Computed values

rhombohedral Mg<sub>2</sub>Cd<sub>3</sub>S<sub>3</sub>Se<sub>2</sub> (R3m) by r2SCAN (remark: without LO-TO splitting) → highest zone-center phonon 363 cm-1
Ba3CaTe4 (Cmmm), -1% biaxial strain in the (001) plane by r2SCAN (remark: without LO-TO splitting) → highest zone-center phonon 154 cm-1
tetragonal silver tetraiodocadmate (Ag<sub>2</sub>CdI<sub>4</sub>) (I-42m), (100) plane strained biaxially by +2.4% by vdW-DF-cx (remark: without LO-TO splitting) → highest zone-center phonon 152 cm-1
cubic RhNiCuIn (F-43m) by PBEsol (remark: without LO-TO splitting) → highest zone-center phonon 226 cm-1
tetradymite-type Sb<sub>2</sub>SeTe<sub>2</sub>, pressurized to 2 GPa by rVV10 (remark: without LO-TO splitting) → highest zone-center phonon 173 cm-1 [measured: Sb2SeTe2 (rhombohedral tetradymite-type, R-3m) at ambient pressure: highest zone-centre phonon = 168 cm⁻¹ (300 K, polarised micro-Raman)]
tetragonal Fe<sub>4</sub>Ni<sub>5</sub> (I4/mmm) by EAM (force field) (remark: without LO-TO splitting) → highest zone-center phonon 272 cm-1
cubic TaMo<sub>2</sub> (Fd-3m) by HSE06 (remark: without LO-TO splitting) → highest zone-center phonon 370 cm-1
hcp titanium, +0.5% [11-20] uniaxial strain by HSE06 (remark: without LO-TO splitting) → highest zone-center phonon 178 cm-1
hexagonal ZrAgAl (P-6m2), +0.75% [0001] uniaxial strain by SOGGA (remark: without LO-TO splitting) → highest zone-center phonon 321 cm-1
wurtzite boron monophosphide, -3.6% [0001] uniaxial strain, lateral dimensions fixed by PBEsol (remark: without LO-TO splitting) → highest zone-center phonon 851 cm-1 [measured: unstrained BP (zinc blende, F-43m): highest zone-centre phonon = 794 cm⁻¹ (300 K, Raman scattering)]
orthorhombic VWO<sub>5</sub> (Amm2) by PBEsol (remark: without LO-TO splitting) → highest zone-center phonon 737 cm-1
hexagonal HfNiP (P-6m2), (0001) plane strained biaxially by -2.4% by PBEsol (remark: without LO-TO splitting) → highest zone-center phonon 499 cm-1
tetragonal K<sub>5</sub>AuI<sub>4</sub> (I4/mmm) by r2SCAN (remark: without LO-TO splitting) → highest zone-center phonon 130 cm-1
Rh3PdGa2 (P-3m1) by PET-OMat-S (machine-learned potential) (remark: without LO-TO splitting) → highest zone-center phonon 234 cm-1
tetragonal ZrAlSe (P4/nmm), with the lattice vectors of ZrGaSe by r2SCAN (remark: without LO-TO splitting) → highest zone-center phonon 391 cm-1
tetragonal SrAuCuGe<sub>2</sub> (I-4m2) by PBEsol (remark: without LO-TO splitting) → highest zone-center phonon 216 cm-1